DFT results

M06-SX predicts that ZnSnAsP [I2_12_12_1, no. 24] (+3.6% [100] uniaxial strain) has a calculated energy gap of 1.15 eV.
HSE06 predicts that Hf2Ti2Cd2AlGa [Pmm2] has a calculated energy gap of 0.00 eV.
r²SCAN predicts that ScH3 [R-3c] (at 10 GPa) has an atomic volume of 8.7 Å3/atom.
HSE06 predicts that W4Mo3 [R-3m, no. 166] (+1.2% isotropic strain within the (0001) plane) has a calculated energy gap of 0.00 eV.
r²SCAN predicts that NaGaCl3Br [Cm, no. 8] (-2.4% [010] uniaxial strain) (remark: doubtful) has a hole effective mass (harmonic mean over directions) of 2.021 m_e.
BEEF-vdW predicts that IrNi3Cu4 [Cmm2, no. 35] has an atomic volume of 12.2 Å3/atom.
MS-B86bl gives Cs2LiMnH6 [P-3m1, no. 164] a formation energy per atom of -0.21 eV/atom.
MACE-MPA-0 (machine-learned potential) gives Sn9Si7 [P3m1] (-0.75% biaxial strain in the (0001) plane) an energy difference ΔE with respect to the unstrained lattice of 0.860 meV per atom and an average in-plane stress (tensile positive) of -0.648 GPa.
In the lab, UCu2Si2 (I4/mmm) shows a volume of 15.75 Å³/atom (diffraction). PET-OMat-S (machine-learned potential) gives UCu2Si2 [I4/mmm, no. 139] an atomic volume of 15.6 Å3/atom.
HSE06 gives ScAuAl [P-62c, no. 190] (-0.8% isotropic strain within the (10-10) plane) (remark: doubtful: the k-mesh, or the interpolation on it, may be too coarse) an energy difference ΔE with respect to the unstrained lattice of 1.439 meV per atom.
rev-vdW-DF2 predicts that ScGe2BiTe5 [P3m1] (-1% biaxial strain in the (0001) plane) has a calculated smallest valence-to-conduction band gap at the same k-point of 0.691 eV.
LAK predicts that HfZr3S6Se2 [R-3m, no. 166] has a me* of 0.35 m_e.